Crystal & Space group & Case & Functional & Remark & Result & expt. \\
\hline
Ni3Fe & R-3m & - & DFT (PBEsol) & - & density of states within about 0.2 eV of the Fermi level 1.204 states/eV per atom; mean Fermi velocity 2.713 10⁵ m/s; spin polarisation near the Fermi level -64.26 %; largest spin moment on one atom 2.472 μB & Ni3Fe (phase not stated): ordered moment 2.97 μB (for Fe, ordered alloy, order about 0.9 assumed, neutron diffraction) \\
Li3LaAt6 & C2 & neutral Li vacancy (site 3 of 3), 30-atom cell & HSE06 hybrid DFT & - & calculated widest gap near the Fermi level 3.636 eV; calculated gap between filled and empty levels 0.000 eV & - \\
ordered Cd0.5Zn0.5S0.5Se0.5 & Pm & - & HSE06 hybrid DFT & - & calculated widest gap near the Fermi level 1.852 eV; calculated gap between filled and empty levels 1.852 eV & Cd0.5Zn0.5S0.5Se0.5 (wurtzite, P63mc): band gap 2.45 eV (film, 300 K, optical transmission) \\
K3TiNb2O9 & P-3m1 & v_O⁰ (next to 1 Nb and 1 Ti), 30-atom cell & r2SCAN meta-GGA & - & density of states within about 0.4 eV of the Fermi level 0.000 states/eV per atom & - \\
RhPt3 & R-3m & (11-20) slab, 4.1 Å film & r²SCAN+SOC & - & work function 5.1 eV & - \\
Ba3Hg10In & C2/m & v_Ba⁰ (18-fold site), 28-atom cell & DFT (PBEsol) & - & density of states within about 0.4 eV of the Fermi level 0.484 states/eV per atom & - \\
Ta4Mo & I4/m & (100) slab, 18.2 Å film & DFT (PBEsol) & - & calculated band gap 0.0 eV & - \\
Ba2Al7Ge & P-4m2 & Si substituting for Al (site 3 of 5), 1 in 28 & HSE06 hybrid DFT & - & substitution energy 0.0 eV & - \\
MnPd14Cu & P4/mmm & Zn_Pd (site 4 of 5), 1 in 28 & r²SCAN+rVV10 & doubtful & net spin moment of the cell 13.71 μB & - \\
CaIr2GaSi & - & (100) film, about 8 Å thick (on the ordered crystal's own axes), with La for the outermost Ca & HSE06 hybrid DFT & doubtful & density of states within about 0.2 eV of the Fermi level 0.278 states/eV per atom & - \\
RbC3O3 & C2/m & neutral Rb vacancy, 28-atom cell & HLE17 & - & net spin moment of the cell 0.999 μB; largest spin moment on one atom 0.110 μB & - \\
NiPSe3 & R-3 & 2D sheet, 2 layers & TM & not the ground state & ionization potential 5.0 eV & - \\
UAsTe & P4/nmm & v_U⁰, 24-atom cell & HISS & - & net spin moment of the cell 14.02 μB; largest spin moment on one atom 1.983 μB & - \\
CaSc2Zr3N6 & P-1 & v_Zr⁰ (site 1 of 2), 36-atom cell & r2SCAN meta-GGA & - & density of states within about 0.4 eV of the Fermi level 0.122 states/eV per atom & - \\
V3Ru & Fm-3m & - & DFT-LDA & - & density of states within about 0.4 eV of the Fermi level 0.692 states/eV per atom & - \\
TiCu2F8 & P-3m1 & - & DFT (PBEsol) & doubtful & volume 12 Å³/atom & - \\
Zr3RuFe2 & P4/mmm & (101) surface, 9.0 Å film & PET-OMat-S (machine-learned potential) & - & surface energy 2.2 J/m2 & - \\
Sc3ZrN4 & Cmmm & v_Sc⁰ (site 2 of 2), 32-atom cell & BEEF-vdW & - & density of states within about 0.4 eV of the Fermi level 0.088 states/eV per atom & - \\
Ti6Al2C & - & thin film exposing the (111) face, about 14 Å thick (on the ordered crystal's own axes), with In for the outermost Al & r2SCAN meta-GGA & - & largest spin moment on one atom 0.708 μB & - \\
ordered NaNbSe1.5S0.5 & P3m1 & - & HSE06 hybrid DFT & - & calculated band gap 1.0 eV & - \\
Pd6SnTe2 & P-62m & (10-10) slab, 19.3 Å film & DFT-LDA & - & calculated band gap 0.0 eV & - \\
MgZr3Pt2PdIn2 & Cm & neutral In-on-Zr antisite (13-fold site), 27-atom cell, from the pure elements & r2SCAN meta-GGA & - & formation energy 1.3 eV & - \\
TaMn5Al4 & P4/mmm & - & DFT (PBEsol) & - & density of states within about 0.4 eV of the Fermi level 0.876 states/eV per atom; spin polarisation near the Fermi level -65.14 %; largest spin moment on one atom 2.024 μB & - \\
alpha-Li7VN4 & - & Va_Li⁰ (next to 5 Li, 4 N and 1 V), 48-atom cell, from the pure elements & r2SCAN meta-GGA & - & formation energy 2.8 eV & - \\
Hf5NbRu4 & P4/mmm & - & r²SCAN+rVV10 & - & density of states within about 0.2 eV of the Fermi level 0.427 states/eV per atom & - \\
ZrMo2VS8 & Imm2 & W substituting for Mo, 1 in 4 & BEEF-vdW & doubtful: it includes the strain energy of another functional's geometry & substitution energy 0.2 eV & - \\
La2Pd6Al & R-3m & (0001) slab, 5.8 Å film & r2SCAN meta-GGA & - & density of states within about 0.2 eV of the Fermi level 0.430 states/eV per atom & - \\
LaPd3S4 & Pm-3n & v_La⁰, 32-atom cell & DFT-LDA & - & calculated gap between filled and empty levels 0.000 eV & - \\
Ta4Nb2C5 & C2/m & - & r²SCAN+SOC & - & density of states within about 0.4 eV of the Fermi level 0.336 states/eV per atom & - \\
Pb2SnS2Se & P-3m1 & As substituting for Se, 1 in 4 & r²SCAN+rVV10+SOC & doubtful: it includes the strain energy of another functional's geometry & substitution energy 1.3 eV & - \\
MnIrPtGa & I-4m2 & Co_Ir, 1 in 8 & PET-OMat-S (machine-learned potential) & - & substitution energy 0.3 eV & - \\
Zr2Ti2PdAu & I-4m2 & - & PET-OMat-S (machine-learned potential) & - & bulk modulus 120 GPa & - \\